- Pd$_{2}$CoCr in P4/mmm: MACE-MPA-0 (machine-learned potential) (remark: without LO-TO splitting) top zone-centre optical mode 213 cm-1
- Mo$_{6}$Ta$_{2}$Nb in P-31m: PBEsol (remark: without LO-TO splitting) top zone-centre optical mode 242 cm-1
- Fe$_{4}$ZrMg in F-43m: EAM (force field) (remark: without LO-TO splitting) top zone-centre optical mode 376 cm-1
- AgPt$_{8}$ in I4/mmm: GFN1-xTB (tight binding) (remark: without LO-TO splitting) top zone-centre optical mode 158 cm-1
- GeSn$_{10}$C in P3m1: GFN1-xTB (tight binding) (remark: without LO-TO splitting) top zone-centre optical mode 570 cm-1
- In4PAsSb2 in R3m, at 1 GPa: r2SCAN (remark: without LO-TO splitting) top zone-centre optical mode 305 cm-1
- YNa$_{2}$SbO$_{4}$ in P2/m: r2SCAN (remark: without LO-TO splitting) top zone-centre optical mode 485 cm-1
- In$_{2}$Ga$_{3}$AsBi$_{4}$ in R3m: MACE-MPA-0 (machine-learned potential) (remark: without LO-TO splitting) top zone-centre optical mode 186 cm-1
- calcium silicofluoride in Fm-3m: HSE06 (remark: without LO-TO splitting) top zone-centre optical mode 719 cm-1
- PbK$_{2}$Se$_{2}$O$_{8}$ in R-3m: PBEsol (remark: without LO-TO splitting) top zone-centre optical mode 876 cm-1
- Zr2S2SeTe in P3m1: rVV10 (remark: without LO-TO splitting) top zone-centre optical mode 304 cm-1
- CuLaTe in P-6m2: r2SCAN (remark: without LO-TO splitting) top zone-centre optical mode 193 cm-1
- InAg$_{2}$PdCo in P3m1, +2.4% biaxial strain in the (0001) plane, other dimensions held: MACE-MPA-0 (machine-learned potential) (remark: without LO-TO splitting) top zone-centre optical mode 170 cm-1
- xenotime-type gadolinium orthoarsenate, +3.38% shear strain between [110] and [001]: PBEsol (remark: without LO-TO splitting) top zone-centre optical mode 849 cm-1; vs experiment: unstrained GdAsO4 (I41/amd): highest zone-centre phonon = 887 cm⁻¹ (polarised Raman)
- IrSi$_{2}$ in Pnnm: r2SCAN (remark: without LO-TO splitting) top zone-centre optical mode 471 cm-1
- ordered RbCl$_{0.25}$Br$_{0.75}$ in Pm-3m, -1.2% uniaxial strain along [110]: r2SCAN (remark: without LO-TO splitting) top zone-centre optical mode 101 cm-1
- Ba2TlVO6 in I4/m, on the lattice of Ba2TlNbO6: HSE06 (remark: doubtful; without LO-TO splitting) top zone-centre optical mode 698 cm-1
- ordered In$_{0.25}$Ga$_{0.75}$P$_{0.75}$Sb$_{0.25}$ in Pm, +6.75% shear strain between [010] and [100]: MACE-MPA-0 (machine-learned potential) (remark: without LO-TO splitting) top zone-centre optical mode 327 cm-1
- GaAcCaO$_{4}$ in I4mm: MACE-MPA-0 (machine-learned potential) (remark: without LO-TO splitting) top zone-centre optical mode 609 cm-1
- GaCaAsO in P6$_{3}$mc, on the lattice of CaAlAsO: PBEsol (remark: without LO-TO splitting) top zone-centre optical mode 627 cm-1
- Sn$_{2}$CaTe$_{3}$ in P-3m1: MACE-MPA-0 (machine-learned potential) (remark: without LO-TO splitting) top zone-centre optical mode 179 cm-1
- PdLaSi in P-6m2: r2SCAN (remark: without LO-TO splitting) top zone-centre optical mode 298 cm-1
- ordered W$_{0.5}$Mo$_{0.5}$S$_{1.5}$Se$_{0.5}$ in P3m1, +3.6% uniaxial strain along [0001]: r²SCAN+D3(BJ) (remark: without LO-TO splitting) top zone-centre optical mode 467 cm-1
- ordered In$_{0.6}$Ga$_{0.4}$As in R3m, +3% biaxial strain in the (0001) plane, other dimensions held: SevenNet-l3i5 (machine-learned potential) (remark: without LO-TO splitting) top zone-centre optical mode 216 cm-1; vs experiment: unstrained In0.6Ga0.4As (alloy, F-43m): highest zone-centre phonon = 255 cm⁻¹ (far-infrared reflectivity)